Task: estimate the LDA result for rhombohedral Ni4Ga3Ge4 (R-3m, rhombohedral).
Answer: average volume per atom 13.9 Å³/atom

Task: estimate the HSE06 result for monoclinic Hf2O3Se (P2_1/c, monoclinic).
Answer: theoretical smallest direct band-gap energy E_g,dir 2.69 eV

Q: What does r2SCAN+rVV10 give for orthorhombic Cd3BeTe4 (Pmn2_1, orthorhombic)?
A: The average volume per atom is 31.0 Å³/atom.

Q: What does HSE06 give for monoclinic La5O2NS4 (C2/m, monoclinic)?
A: The theoretical smallest direct band-gap energy E_g,dir is 2.76 eV and the bandgap calculated with spin–orbit coupling (SOC) is 2.27 eV.

Task: estimate the r2SCAN+U result for a neutral O vacancy in Mg2Ni2Ta2O9 (P-3c1) (O-rich).
Answer: formation energy 5.65 eV

Experiment gives HgIn2Se4 (I-4) a volume of 28.00 Å³/atom (diffraction).
Q: What does r2SCANh give for HgIn2Se4 (Fd-3m)?
A: The average volume per atom is 26.7 Å³/atom.

Q: What does r2SCAN give for HfTi4Ni15 (P4/m)?
A: The average volume per atom is 11.6 Å³/atom.

Task: estimate the r2SCAN result for a (111)-oriented surface of pyrochlore Lu2Ti2O7 (Fd-3m, cubic).
Answer: surface energy γ 1.20 J/m2

Q: What does r2SCAN give for the (112) surface of CuAlSnS4 (I-4)?
A: The surface energy γ is 0.59 J/m2.

Task: estimate the r2SCAN+rVV10 result for a (010)-oriented surface of monoclinic Ag2ZnSnS4 (Pc, monoclinic).
Answer: surface energy γ 0.41 J/m2

Task: estimate the r2SCAN+rVV10 result for tetragonal La2InGe2 (P4/mbm, tetragonal).
Answer: heat of formation -0.88 eV atom⁻¹

Q: What does r2SCAN give for a (110)-oriented surface of cubic BaCuAs (P2_13, cubic) (slab: large)?
A: The r²SCAN adsorption energy of H is -0.30 eV, the CO adsorption energy using the regularized-restored SCAN (r²SCAN) functional is -1.00 eV and the ΔE(H*) − ΔE(CO*) computed with r2SCAN is 0.70 eV.

Task: estimate the r2SCAN result for a (101)-oriented surface of orthorhombic NiGe2 (Cmce, orthorhombic) (no spin).
Answer: vacuum work function 4.73 eV

Q: What does r2SCAN+rVV10 give for monoclinic Ir2BiSb5 (C2/m, monoclinic)?
A: The net spin moment is 0.00 μB per atom.

Q: What does r2SCAN+rVV10 give for the (001) surface of LiBaPt (P4/nmm)?
A: The surface energy γ is 0.48 J/m2.

Q: What does the study of doping limits (r2SCAN+rVV10, against HSE06's band edges) give for rhombohedral GaS (R-3m, rhombohedral)?
A: The p-type Fermi level limit above E_v is -0.46 eV, the n-type pinning energy below the CBM is -0.01 eV and the larger of the doping-limit offsets E_C − E_lim(n) and E_lim(p) − E_V is -0.01 eV.

Q: What does the study of a defect (r2SCAN, against HSE06's band edges) give for interstitial H in RhSiSe (P21/c)?
A: The ΔE_f of the defect at midgap under optimal growth conditions for its formation is 1.44 eV.

Task: estimate the r2SCAN result for orthorhombic ThCo3 (Cmcm, orthorhombic).
Answer: area-averaged γ of the equilibrium crystal shape (ECS) 1.69 J/m2, area fraction of the dominant facet family in the Wulff shape 38 %, equilibrium crystal shape (ECS) flatness 1.04, elongation ratio of the Wulff shape 1.04, Wadell sphericity of the Wulff polyhedron 0.95 and formation energy of a 5 nm nanoparticle 0.175 eV atom⁻¹

In the lab, NdB6 (Pm-3m) shows a formation enthalpy of -327 kJ/mol (at 298 K).
Task: estimate the PBEsol result for cubic NdB6 (Pm-3m, cubic).
Answer: heat of formation -0.47 eV atom⁻¹

Q: What does r2SCAN give for rhombohedral Au3Ti6N4 (R3m, rhombohedral)?
A: The smallest unscreened plasma frequency for any polarisation direction is 0.90 eV, the max. eigenvalue of the ω_p tensor is 2.42 eV, the ω_p,a is 2.42 eV, the b-axis plasma energy ħω_p is 2.42 eV, the unscreened plasma frequency along c is 0.90 eV and the √⟨v_F²⟩ is 2.16 10⁵ m/s.

Task: estimate the PBEsol result for monoclinic Sc4Hf4SnC6 (P2/m, monoclinic).
Answer: B_0 116 GPa

Task: estimate the r2SCAN result for MnFe6Ga6 (Immm).
Answer: average volume per atom 13.7 Å³/atom

Task: estimate the derived from HSE06, and from the study of self-trapping (r2SCAN, with the carrier's self-interaction removed), with any spin-orbit correction result for monoclinic K4CuCl5 (C2/m, monoclinic).
Answer: theoretical band gap (including any spin-orbit correction) minus the self-trapped hole level depth 2.82 eV

Q: What does PBEsol give for rhombohedral Cu3S2 (R3m, rhombohedral)?
A: The crystal density is 5.58 g/cm3, the decomposition energy ΔE_d (compound minus competing phases) is 36 meV atom⁻¹ and the electronic density of states at the Fermi level N(E_F) is 0.57 per eV per atom.

Q: What does r2SCAN give for trigonal NaAg2Y3F12 (P3, trigonal)?
A: The heat of formation is -3.60 eV atom⁻¹.

Task: estimate the r2SCAN+U result for monoclinic V2Si4O13 (C2, monoclinic).
Answer: B_0 31 GPa

Task: estimate the r2SCAN+rVV10 result for monoclinic Si3O5S (C2/m, monoclinic).
Answer: net spin moment 0.00 μB per atom

Q: What does r2SCAN give for ThOs2P2 (Pnma) (elements: metals) (remark: another defect is cheaper)?
A: The ΔE for the lowest-energy site swap of two unlike atoms is 7.19 eV.

Q: What does HSE06 give for rhombohedral SbB3O6 (R3, rhombohedral)?
A: The average volume per atom is 13.1 Å³/atom.

Q: What does r2SCAN+U+rVV10 give for a (001)-oriented surface of orthorhombic Y2Cu2O5 (Pna2_1, orthorhombic)?
A: The surface energy γ is 1.34 J/m2.

Q: What does r2SCAN give for hexagonal BaCu2Au3 (P6/mmm, hexagonal)?
A: The crystal density is 11.83 g/cm3, the decomposition energy ΔE_d (compound minus competing phases) is 75 meV atom⁻¹, the cohesive energy of the solid is 3.71 eV atom⁻¹ and the electronic density of states at the Fermi level N(E_F) is 0.44 per eV per atom.

Q: What does HSE06 give for tetragonal CaMgBe2Te4 (I-4, tetragonal)?
A: The N_v*K* for holes (HSE06) is 0.9, the m_h* in the lightest direction (HSE06) is 0.45 m_0, the HSE06-calculated hole mass m_h along the highest-mass direction is 0.96 m_0, the smallest HSE06-calculated vertical energy distance from the hole band to the next band near the VB edge is 0.15 eV, the assured HSE06 complexity factor for holes is 0.9 and the assured valence-band density of states effective mass at the HSE06 level is 0.63 m_0.